[PBEsol] trigonal SrCa2Mg6N6 (P-31m, no. 162): V/N = 13.5 A^3/atom
[PET-MAD-S 1.6 (machine-learned potential)] Li2Ga (Cmcm), +1% uniaxial strain along [010]: V/N = 15.4 A^3/atom; vs lab value: unstrained Li2Ga (Cmcm): volume 15.83 Å³/atom (diffraction)
[PBEsol] tetragonal MgSeO4 (magnesium selenate) (I-4, no. 82), +0.75% (001) biaxial strain: V/N = 18.9 A^3/atom
[PBEsol] rhombohedral RbCd2BO3BrCl (R3, no. 146): V/N = 25.8 A^3/atom
[PET-OMat-S (machine-learned potential)] Co6SiGe (Fm-3m): V/N = 11.0 A^3/atom
[r2SCAN] tetragonal AlBN2 (P-4m2, no. 115): V/N = 8.0 A^3/atom
[PBEsol] monoclinic NaZn2AlSe3S (Cm, no. 8): V/N = 23.3 A^3/atom
[PBEsol] CaGe4O9 (C2), -1% biaxial strain in the (010) plane: V/N = 12.0 A^3/atom
[PBEsol] orthorhombic InBiO4 (Cmmm, no. 65), -1.5% (001) biaxial strain: V/N = 13.2 A^3/atom
[HSE06] rhombohedral In2SbAlAs4 (R3m, no. 160): V/N = 28.0 A^3/atom
[optB88-vdW] tetragonal Cs2K2Mg4SbAs3 (I4mm, no. 107): V/N = 30.5 A^3/atom
[PBEsol] orthorhombic Rb3TaS2Se2 (Fmm2, no. 42): V/N = 33.5 A^3/atom
[r²SCAN+rVV10] monoclinic Cu2Ga2S3Se (Cm, no. 8): V/N = 18.4 A^3/atom
[HSE06] tetragonal Sb4GaNAs4 (I-4, no. 82): V/N = 24.3 A^3/atom
[PBEsol] tetragonal Sr2GeTe2F2 (P-4m2, no. 115): V/N = 25.5 A^3/atom
[MACE-MPA-0 (machine-learned potential)] rhombohedral YSc5AlN7 (R3m, no. 160): V/N = 11.5 A^3/atom